[PBEsol] AlB3P3As (Pm) (remark: without LO-TO splitting): top zone-centre optical mode = 761 cm^-1
[r²SCAN+D3(BJ)] InGaSSe2 (Cc) (remark: without LO-TO splitting): top zone-centre optical mode = 384 cm^-1
[rVV10] Sr2TeBr2 (R-3m), +1.5% uniaxial strain along [0001] (remark: without LO-TO splitting): top zone-centre optical mode = 157 cm^-1
[MACE-MPA-0 (machine-learned potential)] intermetallic TiIr (Cmmm), +0.75% isotropic strain within the (001) plane (remark: without LO-TO splitting): top zone-centre optical mode = 272 cm^-1
[optB88-vdW] intermetallic GaAuBi2 (R3m) (remark: without LO-TO splitting): top zone-centre optical mode = 182 cm^-1
[PBEsol] VW7 (P4/mmm) (remark: without LO-TO splitting): top zone-centre optical mode = 283 cm^-1
[PBEsol] ordered CsBeP0.5As0.5 (P-6m2) (remark: without LO-TO splitting): top zone-centre optical mode = 566 cm^-1
[SevenNet-0 (machine-learned potential)] CdBe5S4Te2 (P3m1) (remark: without LO-TO splitting): top zone-centre optical mode = 630 cm^-1
[rev-vdW-DF2] BaCu2GeSe4 (I222) (remark: without LO-TO splitting): top zone-centre optical mode = 274 cm^-1
[HSE06] TaSi (Pnma) (remark: without LO-TO splitting): top zone-centre optical mode = 449 cm^-1
[PBEsol] barium titanium platinum oxide (Ba2TiPtO6) (Fm-3m) (remark: without LO-TO splitting): top zone-centre optical mode = 751 cm^-1
[MACE-MPA-0 (machine-learned potential)] cesium silver cadmium oxide (CsAgCdO2) (C2/m) (remark: without LO-TO splitting): top zone-centre optical mode = 383 cm^-1
[PBEsol+D4] CsNaPH (P3m1), at 1 GPa (remark: without LO-TO splitting): top zone-centre optical mode = 2153 cm^-1
[LDA] CV2 (P-3m1) (remark: without LO-TO splitting): top zone-centre optical mode = 716 cm^-1
[r²SCAN] manganese palladium platinum oxide (MnPd2PtO6) (Cmmm), +1.5% isotropic strain within the (001) plane (remark: without LO-TO splitting): top zone-centre optical mode = 710 cm^-1
[LDA] CsCl-type FeV (remark: without LO-TO splitting): top zone-centre optical mode = 195 cm^-1
[r²SCAN] Ge2Sn4SiC (Amm2), -1.6% uniaxial strain along [100] (remark: without LO-TO splitting): top zone-centre optical mode = 488 cm^-1
[PBEsol] Ga4Se3S5 (P1), +2.4% biaxial strain in the (001) plane (remark: without LO-TO splitting): top zone-centre optical mode = 376 cm^-1
[PBEsol] BaSrSn2N4 (I-4), -0.5% uniaxial strain along [110] (remark: without LO-TO splitting): top zone-centre optical mode = 655 cm^-1
[HSE06+D3] ordered In0.5Ga0.5Se0.5Te0.5 (P3m1) (remark: without LO-TO splitting): top zone-centre optical mode = 258 cm^-1
[PET-MAD-S 1.6 (machine-learned potential)] In4NPAs2 (Amm2) (remark: without LO-TO splitting): top zone-centre optical mode = 445 cm^-1
[r²SCAN] ordered Cs0.5K0.5AgO2 (C2), -1% isotropic strain within the (001) plane (remark: without LO-TO splitting): top zone-centre optical mode = 595 cm^-1
[r²SCAN] barium iron rhodium phosphide (BaFeRhP2) (I-4m2), uniaxial strain ε = +1% along [001] (remark: without LO-TO splitting): top zone-centre optical mode = 400 cm^-1
[LDA] LaHBrI (R3m), constrained to the LaFBrI lattice (remark: without LO-TO splitting): top zone-centre optical mode = 901 cm^-1
[PET-OMat-S (machine-learned potential)] BaPtSO6 (P312) (remark: without LO-TO splitting): top zone-centre optical mode = 701 cm^-1
[PBEsol] YGaAl3N5 (Imm2) (remark: without LO-TO splitting): top zone-centre optical mode = 770 cm^-1
[LDA] SiSn (P3m1) (remark: without LO-TO splitting): top zone-centre optical mode = 351 cm^-1
[r²SCAN] MgScTiCSn (Pmmm) (remark: without LO-TO splitting): top zone-centre optical mode = 606 cm^-1
[HSE06] intermetallic Pt3CuAl2 (P3m1) (remark: without LO-TO splitting): top zone-centre optical mode = 399 cm^-1
[SevenNet-l3i5 (machine-learned potential)] rubidium palladium fluoride (Rb2PdF5) (P4/mmm), +2.4% isotropic strain within the (100) plane (remark: without LO-TO splitting): top zone-centre optical mode = 501 cm^-1
[PBEsol] K2SiH6 (P-3m1) (remark: without LO-TO splitting): top zone-centre optical mode = 1756 cm^-1; vs measured: K2SiH6 (Fm-3m): highest zone-centre phonon = 1739 cm⁻¹ (powder, Raman)
[EAM (force field)] B19 TiAu martensite, +1% isotropic strain within the (001) plane (remark: without LO-TO splitting): top zone-centre optical mode = 207 cm^-1